First-principles data

crystal	symmetry	system	method	remark	maximum zone-center phonon frequency (no LO-TO splitting) [cm-1]	expt.
ZrGeH2	Pmm2	-	PET-OMat-S (machine-learned potential)	doubtful: it relaxed to a cell whose proportions differ from the given one's by over 8%; without LO-TO splitting	1471	-
InAlPAs	R3m	+3% biaxial strain in the (0001) plane	optB88-vdW	without LO-TO splitting	346	-
ordered Ba0.5Sr0.5F2	P4/nmm	-	vdW-DF-cx	without LO-TO splitting	358	-
carbon	Fd-3m	-	PBEsol	without LO-TO splitting	1304	highest zone-centre phonon 1332 cm⁻¹ (diamond, single crystal, Raman)
BaPbHf2O6	P4/mmm	-3% (001) biaxial strain	PBEsol	without LO-TO splitting	715	-
scheelite-type calcium selenate	-	same cell size and shape as CaMoO4	r2SCAN	without LO-TO splitting	840	-
2H-gallium antimonide	-	-	r2SCAN	without LO-TO splitting	225	GaSb (F-43m): highest zone-centre phonon 226 cm⁻¹ (by Raman scattering, on a bulk sample)
B2 SrCd	-	-	PBE	without LO-TO splitting	98	-
Ba2LaTaO6	Fm-3m	-	PBEsol	without LO-TO splitting	821	-
SiMoTa2O8	P-4m2	-	PET-OMat-S (machine-learned potential)	without LO-TO splitting	690	-
corundum-type In2O3	R-3c	-1.6% biaxial strain in the (0001) plane	PBEsol	without LO-TO splitting	607	unstrained In2O3 (R-3c): highest zone-centre phonon 590.3 cm⁻¹ (powder, room-temperature Raman scattering)
lithium thiogallate	P-3m1	+3% (0001) biaxial strain	PBEsol	without LO-TO splitting	362	-
ordered Sn0.2Si0.8C	I-4m2	shear strain of +5.4% between the [100] and [001] directions	PBE	without LO-TO splitting	867	-
ordered InP0.25Sb0.75	Pmm2	-	PBE	without LO-TO splitting	275	-
hcp copper	-	-	PBE	without LO-TO splitting	260	-
SrNbO3	Pm-3m	-	PBEsol	without LO-TO splitting	618	-
AuCuCd2Si2	F222	-	MACE-MPA-0 (machine-learned potential)	without LO-TO splitting	246	-
zincblende Si0.5Ge0.5	F-43m	-	r2SCAN	without LO-TO splitting	415	Si0.5Ge0.5 (diamond-type random alloy, Fd-3m): highest zone-centre phonon 490 cm⁻¹ (film, 300 K, Raman scattering)
lithium bismuthate	R-3c	-	MACE-MPA-0+D3(BJ) (machine-learned potential)	without LO-TO splitting	654	-
Cd3PAs	P-6m2	-	SevenNet-l3i5 (machine-learned potential)	without LO-TO splitting	268	-
ZrSiC2	P3m1	+1% uniaxial strain parallel to [1-100]	PBE	without LO-TO splitting	826	-
Sc2Ga2SiO8	C2/m	-	MACE-MPA-0 (machine-learned potential)	without LO-TO splitting	815	-
ordered Sc0.5Ga0.5N	Pmmn	same cell size and shape as ScInN2	PBE	without LO-TO splitting	502	-
β-cristobalite SiO2	I-42d	+1.5% biaxial strain in the (001) plane	PBE	without LO-TO splitting	1112	unstrained SiO2 (P42/mnm): highest zone-centre phonon 966.2 cm⁻¹ (Raman)
Hf3S5Se	P3m1	-	PET-OMAD-S+D3(BJ) (machine-learned potential)	without LO-TO splitting	334	-
ScAlP2	P3m1	-	PET-OMat-S (machine-learned potential)	without LO-TO splitting	377	-
SnHfGe2	R3m	-	MACE-MPA-0 (machine-learned potential)	without LO-TO splitting	186	-
TiMoN2	P63/mmc	(0001) in-plane biaxial strain of -3%, no out-of-plane cell relaxation	PET-OMat-S (machine-learned potential)	without LO-TO splitting	685	-
ordered Hf0.5Ti0.5O2	P-4m2	same cell size and shape as HfZrO4	PBEsol	without LO-TO splitting	636	-
Ga3V3N8	P-6	-	SevenNet-0 (machine-learned potential)	without LO-TO splitting	823	-
YScAlN3	P3m1	-	r2SCAN	without LO-TO splitting	681	-
bismuth-I	-	+1.5% (0001) biaxial strain	PET-MAD-S 1.6 (machine-learned potential)	without LO-TO splitting	106	unstrained Bi (A7, R-3m): highest zone-centre phonon 2.9 THz, or 96.7 cm⁻¹ (A1g mode, pump-probe coherent phonon)